Simulation summary

HSE gives Mg2LiAg (Fm-3m) (lattice fixed to that of Mg2PtAg) a theoretical band gap of 0.00 eV.
HSE gives CuIn2 (I4/mcm) (lattice fixed to that of AuIn2) a theoretical band gap of 0.00 eV.
LDA gives ordered Ge0.5Sn0.5 (Pmna) a theoretical band gap of 0.00 eV.
GGA-PBEsol gives Al4As2PSb (I-4) (on the lattice of Ga4As2PSb) a theoretical band gap of 0.95 eV.
Measurements on CaO (Fm-3m) find a band gap of 7.0 eV. r2SCAN+D3(BJ)-ATM gives CaO a theoretical band gap of 4.20 eV.
WC gives V4W (R-3m) a theoretical band gap of 0.00 eV.
HSE06+D3(BJ) gives BiSeCl (R3m) a theoretical band gap of 1.96 eV.
optB86b-vdW gives Lu2Zn2Al4SiGe (Amm2) a theoretical band gap of 0.00 eV.